First-principles data

## hexagonal close-packed Ir
r²SCAN results
electronic density of states near the Fermi level (within about 0.2 eV): 1.156 states/eV per atom
arithmetic mean of the Voigt and Reuss shear moduli: 153.6 GPa
VRH-averaged elastic modulus E: 405.6 GPa
ΔE vs. FCC: 93.11 meV/atom
Poisson's ratio (Voigt–Reuss–Hill average): 0.320
longitudinal acoustic velocity (polycrystalline average): 5.110 km/s
lab value: Ir (Fm-3m): shear modulus = 214 GPa, longitudinal speed of sound = 5.38 km/s (298 K); Ir (fcc, Fm-3m): Young's modulus = 530 GPa (298 K, annealed), Poisson's ratio = 0.26 (293 K)

## LiO [C2/m]
PBE0 results
theoretical lowest direct bandgap: 5.852 eV
lab value: LiO (P63/mmc): optical gap = 3.0 eV (powder, 295 K, UV/Vis diffuse reflectance)